Calculated properties

Hf3TiN4 [R-3m] / Ziman's formula (on r²SCAN's electron-phonon coupling, with PBEsol's spin-orbit correction) / d ln ρe-ph/dT at T = 300 K (r2SCAN, SOC-corrected where applicable) 0.406 % per K
CrYB4 [Pbam, orthorhombic] / PBEsol / magnetic moment per atom 0.00 μ_B/atom
TaNiO4 [I41md, tetragonal] / r²SCAN / formation energy -2.19 eV per atom
gamma-Mg2GeO4 / strained cells' stresses (r²SCAN+rVV10) / longitudinal modulus used as AMSET input 327 GPa
SrHg2In2 [I4/mmm], (213) surface / r²SCAN / specific surface energy 0.62 J/m^2
tetragonal BaO2 [I4/mmm] / r²SCANh / static εr 13.4 [experiment: static permittivity 10.7 (298 K, at 2 MHz)]
Ga3NiHf2 [R-3m, rhombohedral], (11-20) slab / r²SCAN / specific surface energy 1.74 J/m^2
Pd3Ag [Cmmm] / r²SCAN / density 11.48 g/cm3 / energy relative to competing phases 5 meV per atom / cohesive energy 3.83 eV per atom / total density of states (TDOS) at EF 0.98 per eV per atom
SnIn2ZnO6 [R3, rhombohedral] / PBEsol, with HSE06's band energies / percentage of hole resistivity due to acoustic phonon scattering (rounded to the nearest 5%) 15 % / τm (holes) 4 fs / μh along c (tetragonal, trigonal or hexagonal) 2 cm2/V·s / hole mobility along the highest-mobility axis (full matrix elements) 2 cm2/V·s / p-type Seebeck coefficient magnitude predicted by that model for 10¹⁸ carriers/cm³ 770 μV/K / HSE06 valence-band density-of-states mass 14.30 m_0
HfNiF6 [R-3, rhombohedral] / Boltzmann equation in r²SCAN+U (remark: without scattering by spins) / r2SCAN+U Boltzmann-transport phonon thermal conductivity anisotropy factor (highest/lowest direction) at T = 300 K 1.44 / lowest directional κL at 300 K (r2SCAN+U, phonon BTE) 3.95 W/(m·K) / directionally averaged κL at 300 K (BTE, r2SCAN+U) 4.53 W/(m·K) / average lattice thermal conductivity at 300 K for a grain size of 20 nm (r2SCAN+U) 2.7 W/(m·K)
Au2Pt2Mg7 [Imm2, orthorhombic] / r²SCAN, for the best-conducting or the mean polarisation / lowest plasmon energy for the most conductive or the average polarisation 9.89 eV
MnNdCsS3 [Cmcm, orthorhombic] / r²SCAN+rVV10 (remark: 4f moments left out) / magnetic moment per atom 0.00 μ_B/atom
Lu2CaO4 [Fd-3m, cubic] / HSE06 / calculated minimum direct energy gap 5.50 eV / density 7.15 g/cm3 / energy relative to competing phases 25 meV per atom [experiment: Lu2CaO4 (CaFe2O4 type, Pnma): density 8.09 g/cm³ (single crystal, X-ray diffraction)]
GaMg2SbO6 [R3, rhombohedral] / r²SCAN / density 5.30 g/cm3 / energy relative to competing phases -1 meV per atom / cohesive energy 4.90 eV per atom
monoclinic HfO2 / HSE06 / calculated minimum direct energy gap 5.79 eV / density 10.08 g/cm3 / energy relative to competing phases -378 meV per atom [experiment: smallest direct gap 5.61 eV (monoclinic, powder, 300 K, diffuse reflectance), density 10.108 g/cm³ (monoclinic, baddeleyite type, 298 K, X-ray density)]
CuIrHo2 [P21/m, monoclinic] / r²SCAN / density 11.71 g/cm3 / energy relative to competing phases -2 meV per atom / total density of states (TDOS) at EF 0.70 per eV per atom
HgMg3S4 [P-43m, cubic] / AMSET (on r²SCAN's bands) / μe in the photodiode 96.2 cm2/V·s / mobility μp of holes in the photodiode material 4.8 cm2/V·s
chalcopyrite CdSiAs2, temperature: 300, mass of: Cd, mass: 28.1 / Boltzmann equation in r²SCAN, with Cd's mass set to 28.1 / wave-like tunneling fraction of the lattice thermal conductivity at 300 K from the Boltzmann transport equation in r2SCAN with the mass of one element altered 0.74 % / four-phonon scattering fraction for heat-carrying modes at 300 K from the Boltzmann transport equation with r2SCAN and an altered atomic mass for one element 15.0 % / phonon MFP at 50% κL accumulation at 300 K from the r2SCAN BTE with the atomic mass of one element modified 207.8 nm / a-axis lattice thermal conductivity κ_lat at 300 K with mass substitution on one element (r2SCAN, phonon BTE) 16.56 W/(m·K) / b-axis lattice thermal conductivity at 300 K (BTE, r2SCAN) with the atomic mass of one element changed 16.56 W/(m·K) / phonon thermal conductivity in the c direction at 300 K from the BTE with r2SCAN force constants and one element assigned a different mass 14.22 W/(m·K)
W18O49 [P2/m, monoclinic] / r²SCAN / shear modulus μ 104 GPa / elastic modulus (E) 268 GPa
chalcopyrite-type CuPN2 / AMSET without the carriers' screening of phonons (r²SCAN's bands fitted to HSE06's, with spin-orbit coupling) / μh (AMSET, 600 K) 3 cm2/V·s / maximum p-type power factor at 600 K from AMSET 12.6 μW/(cm K²) / Seebeck coefficient calculated with AMSET at 600 K and a hole concentration of 10¹⁹ cm⁻³ 624 μV/K / peak p-type ZT at 600 K with an assumed lattice thermal conductivity 0.68 / second-best-axis μp at 600 K computed with AMSET 4 cm2/V·s / intrinsic hole–polar-phonon scattering rate at 600 K 92.4 per ps
Ir5HfHo4 [P4/mmm, tetragonal] / r²SCAN / density 15.70 g/cm3 / energy relative to competing phases 3 meV per atom / total density of states (TDOS) at EF 0.35 per eV per atom
CaAs2O6 [P-31m, trigonal] / r²SCAN+rVV10 / volume per atom 11.4 Å^3/atom
AlYCaSiO6 [Pc, monoclinic] / Boltzmann equation in r²SCAN / wave-like tunneling fraction of the lattice thermal conductivity at 300 K from the Boltzmann transport equation with r2SCAN 16.63 % / κL,max/κL,min at 300 K (r2SCAN, BTE) 1.15 / 300 K lattice thermal conductivity (LTC) in the lowest-κ direction from r2SCAN Boltzmann transport calculations 5.33 W/(m·K) / mean relative phonon linewidth at 300 K (BTE, r2SCAN) 2.44 % / average lattice thermal conductivity at 300 K (r2SCAN) 5.79 W/(m·K)
CdZnGe2P4 [I-4] / r²SCAN / volume per atom 21.2 Å^3/atom